Simulation summary

## Na2HgGeO4 (I-4)
DFT (r2SCAN) results
volume: 14.8 Å³ per atom

## GePH (P3m1, no. 156)
derived from a calculation of masses (PBEsol's bands fitted to HSE06's, with spin-orbit coupling) results
limited density-of-states mass of the electrons in HSE06: 1.18 mₑ

## CeZr2O6 (Pca21)
DFT (r2SCAN) results
net magnetic moment: 0.00 μB per atom

## PtSeI (P42/mmc, no. 131)
r²SCAN+rVV10 results
density: 8.36 g/cm³
energy above competing phases: 10 meV/atom
cohesive energy: 3.73 eV/atom
states at Fermi level: 0.21 per eV per atom

## Sr4Ga3GeN2 (Pm, no. 6)
r²SCAN+rVV10 results
volume: 23.4 Å³ per atom

## titanium pyroarsenate (C2/c, no. 15)
DFT (r2SCAN) results
net magnetic moment: 0.00 μB per atom

## Ba2CoTeO6 (Fm-3m, no. 225)
a learned potential, Reuss's bound at 300 K, on a structure that the potential relaxed and DFT didn't results
Reuss bulk modulus at 300 K by a learned potential: 133.3 GPa

## SrLaO2Br (Cmcm, no. 63)
hybrid DFT (HSE06) results
net magnetic moment: 0.00 μB per atom

## scandium diiodide (P-3m1, no. 164), wavelength: 633, thickness: 10
PBEsol, from the optical spectrum results
plasma energy of the free electrons: 3.22 eV

## rhombohedral mercury titanate (R3c, no. 161)
r²SCAN+D4 results
volume: 11.4 Å³ per atom

## ScBeSi (P-6m2, no. 187)
PBEsol with the coupling to phonons results
Sommerfeld coefficient γ: 3.60 mJ/(mol K²)

## LuMgF5 (C2/c, no. 15)
DFT (r2SCAN) results
density: 5.13 g/cm³
energy above competing phases: 45 meV/atom
cohesive energy: 5.60 eV/atom

## MgAg2Cd (Fm-3m, no. 225)
DFT (r2SCAN) results
resistivity at 300 K: 4.5 μΩ cm

## Cu2SiS3 (Imm2, no. 44), temperature: 600, doping: 20
a relaxation time of 10 fs in r²SCAN with spin-orbit coupling results
peak power factor with electrons at 600 K for 10 fs: 30.9 μW/(cm K²)
peak power factor with holes at 600 K for 10 fs: 21.0 μW/(cm K²)

## CsAu(IO3)4 (C2, no. 5)
DD-r²SCANH with spin-orbit coupling results
excess of the least direct gap over the band gap by DD-r2SCANH: 0.11 eV

## PON (Cc)
DFT (PBEsol) results
volume: 12.7 Å³ per atom

## K3Na3(NO2)Br5 (P1)
DFT (r2SCAN) results
net magnetic moment: 0.00 μB per atom

## DyWN2 (C2/m, no. 12)
DFT (r2SCAN) results
formation energy: -0.81 eV per atom

## rock-salt SrS (Fm-3m)
DFT (r2SCAN) results
net magnetic moment: 0.00 μB per atom

## Tl2HgGeTe4 (I-42m, no. 121)
r²SCAN+rVV10 results
lowest optical vibration at Γ: 22 cm⁻¹
highest vibration at Γ, with the longitudinal shift: 223 cm⁻¹

## La6YTh (P3m1)
DFT (r2SCAN) results
volume: 36.0 Å³ per atom

## Rb2ZrBr2Cl4 (I4/m, no. 87)
r²SCAN+rVV10 results
computed band gap: 3.53 eV
experimental value: Rb2ZrBr2Cl4 (alloy, Fm-3m): optical gap 3.78 eV (optical band gap)

## cobalt sulfarsenide (Pmn21, no. 31)
DFT (r2SCAN) results
density: 6.25 g/cm³
energy above competing phases: -65 meV/atom
cohesive energy: 4.00 eV/atom
experimental value: CoAsS (Pca21): density 6.33 g/cm³

## Na2PtH6 (Fm-3m, no. 225), temperature: 300, doping: 20
r²SCAN's bands with HSE06's correction to the gap (with spin-orbit coupling) results
computed band gap with spin-orbit coupling, negative for an overlap: 4.46 eV

## PdAs (Fm-3m, no. 225)
r²SCAN, from the optical spectrum results
plasma energy of the free electrons: 9.02 eV

## vanadium antimonate (I41/a, no. 88)
hybrid DFT (HSE06) results
computed least direct gap: 2.31 eV

## Hf2GeTe2 (P-3m1, no. 164)
r²SCAN+rVV10 results
density: 8.67 g/cm³
energy above competing phases: 19 meV/atom
cohesive energy: 5.35 eV/atom
states at Fermi level: 0.24 per eV per atom

## LiNiAlSi (F-43m, no. 216)
DFT (r2SCAN) results
volume: 11.7 Å³ per atom

## PHF2 (P21/m, no. 11)
the Bethe-Salpeter equation for an X-ray absorption spectrum (on r²SCAN's bands) results
cross-section at the first peak of the P K edge by the Bethe-Salpeter equation: 0.825 Mb

## CdSb2Se4 (R-3m, no. 166)
r²SCAN+rVV10 results
net magnetic moment: 0.00 μB per atom

## CsBrF2 (I4/mcm, no. 140)
r²SCAN+rVV10 results
formation energy: -1.91 eV per atom

## gamma-Ag10Te4Br3
r²SCAN, quasi-harmonic to first order results
mean linear thermal expansion at 300 K by r2SCAN: 27.1 10⁻⁶/K
mean Grüneisen parameter at 300 K by r2SCAN: 2.01
thermal pressure coefficient at 300 K by r2SCAN: 3.29 MPa/K
thermal expansion along a at 300 K by r2SCAN: -2.1 10⁻⁶/K
thermal expansion along b at 300 K by r2SCAN: 62.4 10⁻⁶/K
thermal expansion along c at 300 K by r2SCAN: 21.0 10⁻⁶/K